DFT results

compound  symmetry  system  experimental value  theory  remark  result
rhombohedral AlBiO3  No. 161  -  -  PBEsol  -  CBM effective mass 0.40 m₀
As1 P1 Se3  No. 12  -  -  PBE+D3(BJ)  -  cell volume per atom 21.8 A^3/atom
chalcopyrite MgSiN2  No. 122  uniaxial [110] strain of -2.25%  unstrained MgSiN2 (wurtzite-type superstructure, orthorhombic, Pna21): band gap = 5.6 eV (powder, X-ray absorption and emission spectroscopy)  HSE06@PBE  -  computed energy band gap 4.73 eV
cubic BaTiO3  Pm-3m  +0.75% biaxial strain in the (001) plane  unstrained BaTiO3 (Pm-3m): volume = 13.14 Å³/atom (298 K, diffraction)  rigid-ion Morse (force field)  -  cell volume per atom 12.9 A^3/atom
C1 Co1 O3  No. 167  uniaxial [0001] strain of -1.5%  unstrained C1 Co1 O3 (R-3c): volume = 9.37 Å³/atom (diffraction)  CHGNet 0.3.0 (machine-learned potential)  -  cell volume per atom 9.7 A^3/atom
Ca1 O6 Pb1 Zr2  No. 123  -  -  PBEsol  doubtful  direction-averaged hole mass mh (harmonic mean) 1.775 m₀
Bi1 Li1 O3  No. 167  -  Bi1 Li1 O3 (Pccn): optical gap = 1.7 eV (diffuse reflectance)  HSE06+D3(BJ)-ATM  -  computed energy band gap 1.71 eV
ScGaP2O8  P-4  +2% biaxial strain in the (001) plane, other dimensions held  -  PBE  -  CBM effective mass 0.71 m₀
LaPd2Sb2  P4/nmm  +2.25% shear strain between [110] and [001]  -  PBEsol  doubtful: the cells may differ in a second way, such as a distortion that only some of them made, so their differences needn't come from the stated change  near-Fermi-level density of states (DOS, window half-width ≈ 0.2 eV) 0.377 states/eV per atom
C1 Ge8 Si1  No. 44  -  -  GFN1-xTB (tight binding)  -  cell volume per atom 21.6 A^3/atom
As2 Ga4 P1 Sb1  No. 38  -  -  PBE+D3(BJ)  -  cell volume per atom 23.6 A^3/atom
C  -  two-dimensional structure, +3% uniaxial strain along the shortest lattice vector, other dimensions fixed  -  GFN1-xTB (tight binding)  without LO-TO splitting  top zone-centre optical mode 1425 cm-1
Cu3 Li1 O2  No. 224  -  -  PBEsol  -  cell volume per atom 10.4 A^3/atom
rhombohedral Sb  -  (0001) in-plane biaxial strain of -1%  -  PBEsol  -  E(ε) − E(0) 2.021 meV/atom; mean in-plane stress σ∥ (positive = tensile) -0.965 GPa
Al1 In1 Sb2  No. 156  keeping the GaAlSb2 lattice  -  PBEsol  -  computed energy band gap 0.67 eV
Ba1 O6 Sr1 Ti2  No. 44  -  Ba0.5Sr0.5TiO3 (alloy, Pm-3m): optical gap = 3.2 eV (film, spin-coated at 8000 rpm on Si(100), annealed 850 C, reflectance Tauc plot)  r2SCANh  -  computed energy band gap 3.24 eV
Ta3NbO10  Pm  -  -  PBE  -  direction-averaged hole mass mh (harmonic mean) 4.828 m₀
Co1 Ir1 Si2  No. 4  -  -  SevenNet-0 (machine-learned potential)  -  enthalpy of formation -0.60 eV/atom
MnZn  Pm-3m  +2% biaxial strain in the (110) plane, other dimensions held  unstrained Mn0.50Zn0.50 (alloy, β1, CsCl type, Pm-3m): ordered moment = 3.4 μB (for Mn, canted, total Mn moment, neutron diffraction)  PBE  -  near-Fermi-level density of states (DOS, window half-width ≈ 0.2 eV) 0.517 states/eV per atom; average vF 2.866 10⁵ m/s; spin polarization around the Fermi energy -27.15 %; largest on-site spin moment 2.800 μ_B
Cl1 H1 O1 Ti1  No. 25  -  -  BLYP  -  computed energy band gap 0.00 eV
H2 O4 Se1  No. 19  +1% strain along the [010] axis, no transverse cell relaxation  -  HSE06@PBE  -  computed energy band gap 5.67 eV
Mo1 N2 W1  No. 164  -  -  PBEsol  -  cell volume per atom 9.9 A^3/atom
MgAg2Sc  Fm-3m  -  -  r²SCAN  -  cell volume per atom 18.9 A^3/atom
In2 N5 Sc2 Y1  No. 160  -  -  SevenNet-l3i5+D3(BJ) (machine-learned potential)  -  cell volume per atom 12.5 A^3/atom